First-principles data

With DFT-r2SCAN, we obtain for Ba3Pd6Tl5 [Immm] a net magnetic moment μ of 0.00 μB/atom.

With DFT-r2SCAN, we obtain for LiScGe2O6 [P21/c] a formation energy from the elements of -2.44 eV atom⁻¹.

With DFT-r2SCAN, we obtain for Cu2CdSnSe2S2 [C2] a r2SCAN electron-phonon coupling constant λ at a doping of 0.1 holes per atom of 0.21, a r2SCAN logarithmically averaged phonon energy ħω_log at a doping of 0.1 holes per atom of 11.8 meV, an anisotropic Tc at a doping of 0.1 holes per atom (r2SCAN) of 0.0 K and a superconducting Tc at 0.1 holes/atom (r2SCAN) of 0.0 K.

When NiSe2 (Pa-3) is measured, the formation enthalpy is -108.9 kJ/mol (298 K, quoted from Gmelin's Handbook of Inorganic Chemistry). Calculations on orthorhombic nickel diselenide with DFT-r2SCAN yield a formation energy from the elements of -0.32 eV atom⁻¹.

With r²SCAN with spin-orbit coupling, we obtain for LaMgSnH [P4/nmm] a r2SCAN+SOC band gap of 0.00 eV.

With BSE on r²SCAN, we obtain for BaSr2MgSi2O8 [P-3m1] a X-ray linear dichroism (XLD) at the oxygen K edge of 1.36 Mb and a Bethe-Salpeter exciton binding energy Eb of the first O 1s absorption peak of 0.5 eV.

Calculations on Mg2MnF6 [P42/mnm] with r²SCAN+U yield a frequency of the lowest Γ-point optical mode of 71 1/cm.

With DFT-r2SCAN, we obtain for MgNiAl3 (112) [P4/mmm] (non-spin-polarized) a specific surface energy of 1.17 J m⁻².

With DFT-r2SCAN, we obtain for Li2FeF6 [P42/mnm] a V/N of 10.4 Å3/atom.

With DFT-r2SCAN, we obtain for stannite-type silver zinc tin sulfide a formation energy from the elements of -0.48 eV atom⁻¹.

With DFT-r2SCAN, we obtain for TlIn5S6 [P21/m] a density of 5.23 g/cm3, a signed distance to the hull of all other phases (positive above) of -6 meV atom⁻¹ and a cohesive energy (E_coh) of 3.36 eV atom⁻¹.

With anisotropic Eliashberg theory in r²SCAN, we obtain for CaTh3P4 [Cmmm] an anisotropic Eliashberg Tc (r2SCAN) of 0.0 K.